How well do first-principles methods describe C4H8Cl2O (C2/c)?

Volume. Calculations give 11.24 Å³/atom with r2SCAN+rVV10. In the lab it is 12.37 Å³/atom (200 K, diffraction).